rev-vdW-DF2 gives tetragonal dinickel boride (I4/mcm) a volume of 8.7 Å³/atom. When it is measured, the volume is 8.82 Å³/atom (diffraction).
DFT-r2SCAN predicts that FeGa3 (P42/mnm) has a lattice constant a of 6.184 Å and a lattice constant c of 6.498 Å. Experimentally, it has a = 6.266, c = 6.559 Å (Guinier X-ray powder diffraction).
B3LYP predicts that monoclinic K2FeGe3Se8 (P2_1) (structure from r2SCAN with the rVV10 vdW correction) has a calculated least direct gap of 2.48 eV. Experiment gives it a band gap of 1.95 eV (monoclinic).
optB86b-vdW gives orthorhombic Pd3Si (Pnma) a lattice constant a of 5.778 Å, a lattice constant b of 7.586 Å and a lattice constant c of 5.305 Å. Experimentally, it has a = 5.735, b = 7.555, c = 5.26 Å (diffraction, on the paper's own axes).
r²SCAN+D4 gives cubic YNiSb (F-43m) a calculated least direct gap of 1.31 eV.
r²SCAN+D3 predicts that Mn3B4 (Immm) has a spin moment of Mn of 2.42 μB. Measurements on it find an ordered moment of 2.92 μB (orthorhombic, for Mn, 4.2 K, Mn I site).
DFT-PBEsol predicts that spinel LiTi2O4 (Fd-3m) has a net moment of 0.00 μB/atom.
B3LYP gives cubic Pd2ZrGa (Fm-3m) a lattice constant a of 6.501 Å. As measured, it has a = 6.375 Å (polycrystal, powder XRD).